Simulation summary

With PET-OMat-S (machine-learned potential), we obtain for NbZrSi2O8 (I-4m2) (+1.2% uniaxial strain along [001]) a volume of 11.1 Å³/atom.

With DFT-PBEsol, we obtain for LaMn<sub>2</sub>Ge<sub>2</sub> (I4/mmm) (spins ferromagnetic) a volume of 17.5 Å³/atom.

In the lab, CdTe (F-43m) shows a volume of 34.01 Å³/atom (diffraction). With DFT (r2SCAN), we obtain for wurtzite CdTe a volume of 35.4 Å³/atom.

With DFT-PBE, we obtain for Re6PbGeC2 (P4/mmm) a volume of 14.1 Å³/atom.